[DFT (PBEsol)] trigonal Ba3Al2MoO9 [P-3m1, trigonal] (remark: without LO-TO splitting): ω_max(Γ) = 740 cm^-1
[DFT (PBEsol)] rhombohedral V4Mo3 [R-3m, rhombohedral]: B_0 = 233 GPa
[SCAN+rVV10] monoclinic LiS8 [C2, monoclinic]: electronic density of states near the Fermi level (within about 0.2 eV) = 0.250 states/eV per atom
[DFT (PBEsol)] marcasite-type RuN2, under 3 GPa: a-axis length = 4.053 Å, lattice parameter b = 4.845 Å, lattice parameter c = 2.662 Å, density ρ = 8.202 g/cm3, ⟨d_NN⟩ = 1.572 Å, shortest bond length from Ru to its first coordination sphere = 2.035 Å; vs measured: RuN2 (Pnnm): a = 4.073, b = 4.888, c = 2.707 Å (on the paper's own axes)
[r2SCAN meta-GGA] hexagonal AlB2 [P6/mmm, hexagonal], +1.2% axial strain in the [11-20] direction: electronic density of states near the Fermi level (within about 0.2 eV) = 0.116 states/eV per atom, E(ε) − E(0) = 2.285 meV per atom, applied uniaxial stress (σ > 0 for tension) = 7.075 GPa
[r2SCAN meta-GGA] monoclinic K4Pt2Se3S [C2, monoclinic] (remark: doubtful): harmonic average of the effective mass of holes over crystal directions = 1.603 mₑ
[DFT-LDA] triclinic Y2AlInI8 [P-1, triclinic] (remark: without LO-TO splitting): ω_max(Γ) = 191 cm^-1
[PBE0-1/3] tetragonal ordered AlP0.5As0.5 [P-4m2, tetragonal], under 8 GPa: computed band gap E_g = 2.9 eV
[DFT (PBEsol)] tetragonal SrMgPd6 [P4/mmm, tetragonal] (remark: without LO-TO splitting): ω_max(Γ) = 272 cm^-1
[DFT (PBEsol)] monoclinic Sr4Mg2BiAsSb2 [Pm, monoclinic]: density ρ = 4.819 g/cm3, ⟨d_NN⟩ = 2.964 Å, a-axis length = 8.405 Å, lattice parameter b = 4.684 Å, lattice parameter c = 8.461 Å, angle β between the conventional lattice vectors a and c = 106.6 °
[DFT (PBEsol)] orthorhombic Sr2CaAu [Amm2, orthorhombic]: B_0 = 22 GPa
[optB88-vdW] trigonal TiNbSnC [P-3m1, trigonal]: atomic volume = 16 Å^3/atom
[DD-RSH-CAM] α-Li2O, +1% axial strain in the [001] direction: computed smallest valence-to-conduction band gap at the same k-point = 9.105 eV
[r2SCAN meta-GGA] cubic Y6Al2N [Fm-3m, cubic] (remark: doubtful: the average over energy may be far from the value at the Fermi level itself, and can even change the other way): electronic density of states near the Fermi level (within about 0.2 eV) = 0.798 states/eV per atom
[rVV10] trigonal GeSb4Te7, +1.6% axial strain in the [1-100] direction: E(ε) − E(0) = 1.356 meV per atom, applied uniaxial stress (σ > 0 for tension) = 0.829 GPa
[r2SCAN+SOC] monoclinic Cs2Al2As2S [C2/m, monoclinic], under 8 GPa: atomic volume = 25 Å^3/atom